crystal; symmetry; case; method; remark; net magnetic moment [μB/atom]; expt.
Pb3ZrTiRuO9; Amm2; -; HSE06; -; 0.13; -
Zr3VTa6Si8; P1; -; r2SCAN; -; 0.10; -
Zr4WMn5; P4/mmm; -; PBEsol; -; 0.15; -
Co7 Nb2; #12; under biaxial strain of +1.6% in the (100) plane; PBEsol+SOC; -; 0.67; -
Bi1 Gd2 O2; #139; -; PBEsol+U+SOC; -; 2.79; -
Co4 Fe5 Ni1; #83; +4.5% [100]/[001] shear strain; PBEsol; -; 2.11; unstrained Co4 Fe5 Ni1 (alloy, Im-3m): saturation moment per atom 2.126 μB (300 K, VSM saturation at room temperature)
TaMnAu6; C2/m; -; r2SCAN; -; 0.55; -
Co1 Fe3 Si4; #146; -; PBEsol; -; 0.20; -
Al2 Pt5 U1; #139; -; r2SCAN-L; -; 0.31; -
CaCu5-type GdCo₅; -; -; PBEsol; not the ground state; 2.30; saturation moment per atom 0.2 μB (hexagonal, 0 K)
Co1 Fe2 Ni3; #156; -; r2SCAN; -; 1.55; -
Gd2Co2B3C; P1; at 1.5 GPa; HSEsol; -; 2.04; -
Dy2 S2 Te1; #139; in the Ce₂S₂Te lattice; r2SCAN-L; -; 1.96; -
CeRu2As2; I4/mmm; -; OFR2; -; 0.16; saturation moment per atom 0.234 μB (powder, in a saturating field, along c, 2 K, high-field magnetisation along the easy axis)
ZrFePt4; F-43m; -; GAM; -; 0.52; -
TiMn2In; P4/mmm; -; PBEsol; doubtful; 0.77; -
O4 Ta1 Ti1; #13; -; MN15-L; -; 0.17; -
Co2 Fe3 Pd2; #107; -; r2SCAN; -; 1.87; -
Pd2 Pu1 Si2; #139; -; PBEsol; -; 0.00; -
Al1 Au1 Mn1 Ni1; #47; in the MnRhNiAl lattice; r2SCAN; -; 1.07; -
Se1 Te1 V1; #156; -; rev-vdW-DF2; -; 0.25; -
Gd8Hf2CuSb5; I422; -; PBE+U; -; 3.94; -
NaFeS2; I-42d; -; HSE06; -; 0.00; -
Re1 S2 Se2 V1; #187; -; vdW-DF-cx; -; 0.00; -
Ni2 Pt5; #139; +0.5% axial strain in the [110] direction; r2SCAN; -; 0.45; -
C₄H₁₂Br₂CuN₂₀; #104; in the C₄H₁₂Cl₂CuN₂₀ lattice; HISS; -; 0.03; -
Mn5Ir4; I4/mmm; at 6 GPa; vdW-DF-cx; "not the ground state; doubtful: the run may have ended in a false, metastable or unconverged electronic or spin state"; 0.21; -
Fe1 Ga1 Pd1 Rh1; #216; -; OFR2; -; 0.85; -
Fe1 I1 Se2; #12; -; SOGGA; -; 0.00; -
Fe1 Ge2 Nb1; #59; FM configuration; WC; -; 0.67; -
Zr2FePd; P4/mmm; spins parallel; PBEsol; doubtful; 0.21; -
Cu2 Ge1 Mn1 S4; #121; under biaxial strain of +2% in the (001) plane; r2SCAN; -; 0.62; -